First-principles data

Within OFR2, hexagonal close-packed aluminum (under uniaxial strain of +1.6% in the [0001] direction) is found to have a density of electronic states g(E) within roughly 0.2 eV on either side of the Fermi level of 0.416 states/eV per atom and an average v_F of 14.49 10⁵ m/s. Measurements on ZrCo2Sn (Fm-3m) find a volume of 15.13 Å³/atom (diffraction). Heusler ZrCo2Sn [Fm-3m] was studied in PET-OMat-S (machine-learned potential), where its mean atomic volume equals 15.6 Å^3/atom. Within MACE-MPA-0 (machine-learned potential), Ag2Cu7 [Immm] is found to have a frequency of the lowest Γ-point optical mode (negative values denote imaginary frequencies) of 55.04 cm^-1. Within Stillinger-Weber (force field), ordered HgS0.6Se0.4 [Cm] (under uniaxial strain of +2.4% in the [010] direction, other dimensions fixed) is found to have a strain energy per atom of 4.311 meV/atom and a σ_uniaxial (tensile > 0) of 2.159 GPa. Within PET-OMat-S (machine-learned potential), NiCuAl4 [C2/m] (remark: without LO-TO splitting) is found to have a highest-frequency Γ mode without LO–TO splitting of 394 cm^-1. La5ScAs6 [C2/m] was studied in hybrid DFT (HSE06), where its calculated VBM–CBM gap equals 0.00 eV. Within N12, ZnInPTe [R3m] is found to have a frequency of the lowest Γ-point optical mode (negative values denote imaginary frequencies) of 46.30 cm^-1. Pb4CdS4Se [R3m] was studied in MACE-MPA-0 (machine-learned potential), where its frequency of the lowest Γ-point optical mode (negative values denote imaginary frequencies) equals 26.32 cm^-1. Sc5CoGa4 [P4/mmm] (-1% biaxial strain in the (001) plane) was studied in PBEsol+SOC, where its density of electronic states g(E) within roughly 0.2 eV on either side of the Fermi level equals 0.447 states/eV per atom, its largest local magnetic moment (spin contribution) equals 0.765 μB and its largest magnitude of the atomic orbital moment μ_L equals 0.036 μB. Within r²SCAN+D3(BJ), NbW3S3Se5 [P3m1] (+1% equibiaxial strain in (0001)) is found to have a density of electronic states g(E) within roughly 0.4 eV on either side of the Fermi level of 0.238 states/eV per atom, a strain energy per atom of 2.920 meV/atom and an average in-plane stress (σ_xx + σ_yy)/2 (tensile > 0) of 2.465 GPa. FeAg3F7 [Cmmm] was studied in OFR2 (remark: doubtful: it includes the strain energy of another functional's geometry), where its E_f equals -1.47 eV atom⁻¹. TaP (tantalum phosphide) [Cmcm] (+2% equibiaxial strain in (001)) was studied in SCAN, where its density of electronic states g(E) within roughly 0.2 eV on either side of the Fermi level equals 0.352 states/eV per atom, its average v_F equals 5.640 10⁵ m/s, its strain energy per atom equals 4.594 meV/atom and its average in-plane stress (σ_xx + σ_yy)/2 (tensile > 0) equals 2.656 GPa. Fe5Sn [P-3m1] (-4.5% biaxial strain parallel to (0001), zero out-of-plane strain) was studied in DFT (PBEsol), where its density of electronic states g(E) within roughly 0.2 eV on either side of the Fermi level equals 0.829 states/eV per atom, its spin polarisation near the Fermi level equals -20.77 %, its largest local magnetic moment (spin contribution) equals 2.310 μB and its average in-plane stress (σ_xx + σ_yy)/2 (tensile > 0) equals -26.06 GPa. SrMnCl4 [P2/m] was studied in DFT (PBEsol), where its magnetic moment per atom equals 0.83 μ_B/atom. Within DFT (r2SCAN), Ti2GaC MAX phase [P63/mmc] (+2.4% uniaxial strain along [0001]) is found to have a mean atomic volume of 13.9 Å^3/atom. Pd2Si (palladium silicide) [P-62m] (-2% equibiaxial strain in (11-20)) was studied in DFT (r2SCAN), where its density of electronic states g(E) within roughly 0.2 eV on either side of the Fermi level equals 0.194 states/eV per atom, its strain energy per atom equals 5.486 meV/atom and its average in-plane stress (σ_xx + σ_yy)/2 (tensile > 0) equals -3.160 GPa. Within DFT (r2SCAN), Fe2PtAu3Ir2 [Pmmm] is found to have a magnetic moment per atom of 1.14 μ_B/atom. Within DFT (PBEsol), LuCrO4 [C2/c] (remark: doubtful: it relaxed to a cell whose proportions differ from the given one's by over 8%) is found to have a magnetic moment per atom of 0.17 μ_B/atom. Within PBEsol+DMFT, MoZn12 [Im-3] is found to have a calculated VBM–CBM gap of 0.00 eV. C3I3N3 [R-3c] (under 3 GPa pressure) was studied in SOGGA, where its CBM effective mass equals 0.89 m_0. HfW2Se8 [P-3m1] was studied in rev-vdW-DF2, where its CBM effective mass equals 0.57 m_0. Ba3Ge4 [Cmmm] (-1.5% biaxial strain in the (001) plane) was studied in PET-MAD-S 1.6 (machine-learned potential), where its strain energy per atom equals 2.842 meV/atom and its average in-plane stress (σ_xx + σ_yy)/2 (tensile > 0) equals -0.980 GPa. In2GaAlN4 [Imm2] (+1% biaxial strain in the (001) plane) was studied in SevenNet-l3i5 (machine-learned potential), where its mean atomic volume equals 13.8 Å^3/atom. Within PET-OMAD-S (machine-learned potential), Y3ScO6 [R3] (under uniaxial strain of -1.6% in the [0001] direction) is found to have a strain energy per atom of 1.430 meV/atom and a σ_uniaxial (tensile > 0) of -2.125 GPa.